Computed values

With HSE, we obtain for NaIF₂ (space group P6₃/mmc) a theoretical band gap of 1.86 eV.

With MACE-MPA-0 (machine-learned potential), we obtain for CoZrGe₂ (space group P4/nmm) an enthalpy of formation of -0.54 eV/atom.

Calculations on ZnAuYLa (space group F-43m) with r²SCAN yield a ρ of 8.153 g/cm^3, an average distance from each atom to its closest neighbor of 3.189 Å, a unit-cell parameter a of 7.364 Å and a mean Au-site bond distance (CN = 8) of 3.189 Å.

With HSE, we obtain for Al₄N₃P (space group Pmm2) a volume of 12.3 Å^3/atom.

Calculations on CuAlGaS3Br (space group Cm) (+3% shear strain between [001] and [010]) with r²SCAN yield a lowest q = 0 optical phonon frequency ν_opt (minus sign if imaginary) of 54.19 cm-1, a mean electronic dielectric constant ε_∞ of 5.376 and a polarization-averaged long-wavelength refractive index of 2.319.

Calculations on Cu₃Ba₂O₅ (space group Cmmm) with HSE yield a density of states within about 0.2 eV of the Fermi energy of 0.266 states/eV per atom.

With r2SCAN+rVV10, we obtain for BaCu3O4 (space group Cmmm) a volume of 14.6 Å^3/atom. When BaCu3O4 (Cmmm) is measured, the volume is 14.97 Å³/atom (diffraction).

Calculations on Ir₂TiMg (space group Fm-3m) with r²SCAN yield a volume of 14.6 Å^3/atom.

Calculations on La2PdCu (space group Amm2) with MACE-MPA-0 (machine-learned potential) yield a shear modulus (VRH average) of 11.25 GPa, a Young's modulus (Voigt–Reuss–Hill average) of 31.15 GPa, a Poisson's ratio (Voigt–Reuss–Hill average) of 0.384, a longitudinal sound velocity v_l (polycrystalline) of 2.876 km/s, a transverse acoustic velocity v_T in polycrystalline form of 1.248 km/s and a Debye temperature from elastic constants of 142.2 K.

With WC, we obtain for Cd₂Rb₂F₄BrCl (space group I4mm) a volume of 23.4 Å^3/atom.

Calculations on Ag2HgPbTe4 (space group I-42m) with r²SCAN yield an enthalpy of formation of -0.14 eV/atom.

With r2SCAN+rVV10, we obtain for MoTiW₂Te₈ (space group Pmm2) a unit-cell parameter a of 3.574 Å, a unit cell dimension b of 14.05 Å, a c lattice constant of 6.230 Å, a ρ of 8.136 g/cm^3 and an average distance from each atom to its closest neighbor of 2.729 Å.

With PET-OMat-S (machine-learned potential), we obtain for AlSc₂YN₄ (space group R-3m) a lowest q = 0 optical phonon frequency ν_opt (minus sign if imaginary) of 131.2 cm-1.

With GGA-PBEsol, we obtain for Ni₂PdRu (space group P4/mmm) a volume of 12.2 Å^3/atom.

Calculations on Cu₃Ni₂Ag (space group P6/mmm) with HSE (remark: doubtful: the k-mesh, or the interpolation on it, may be too coarse) yield a density of states within about 0.2 eV of the Fermi energy of 0.326 states/eV per atom.

Calculations on HgGa4Sb4Te (space group R3m) (-1% uniaxial strain along [11-20]) with HSE yield a theoretical band gap of 0.47 eV.

Calculations on BiTlLi₂Br₆ (space group R-3) with GAM yield a volume of 36.4 Å^3/atom.

With GGA-PBEsol, we obtain for FeRb₂Br₄ (space group I4/mmm) (remark: not the ground state) an enthalpy of formation of -1.27 eV/atom.

With GGA-PBEsol, we obtain for SnGe₃Si₈ (space group P3m1) (remark: without LO-TO splitting) an ω_max(Γ) of 472 cm-1.

With r2SCAN+rVV10, we obtain for ZnNiLa₂ (space group Amm2) an enthalpy of formation of -0.24 eV/atom.

Calculations on ordered Zr₀.₅Ti₀.₅GeSi (space group C2/m) with PBEsol+DMFT yield a largest screened d-shell local moment in the paramagnetic phase of 0.145 Bohr magnetons, a largest instantaneous d-electron local moment of 1.632 Bohr magnetons and a mass enhancement m*/m of 1.063.

With HISS, we obtain for ordered Cd₀.₇₅Zn₀.₂₅Se₀.₅Te₀.₅ (space group Amm2) a theoretical band gap of 1.68 eV.

Calculations on ordered Si₀.₅Sn₀.₅ (space group P6₃mc) (+2% biaxial strain in the (0001) plane) with GFN1-xTB (tight binding) yield a volume of 28.1 Å^3/atom.

Calculations on CuTlS (space group P4/nmm) with rVV10 yield an elastic stiffness c44 of 6.71 GPa, a Poisson's ratio (Voigt–Reuss–Hill average) of 0.383, a longitudinal sound velocity v_l (polycrystalline) of 2.471 km/s, a transverse acoustic velocity v_T in polycrystalline form of 1.077 km/s and a Debye temperature from elastic constants of 130.0 K.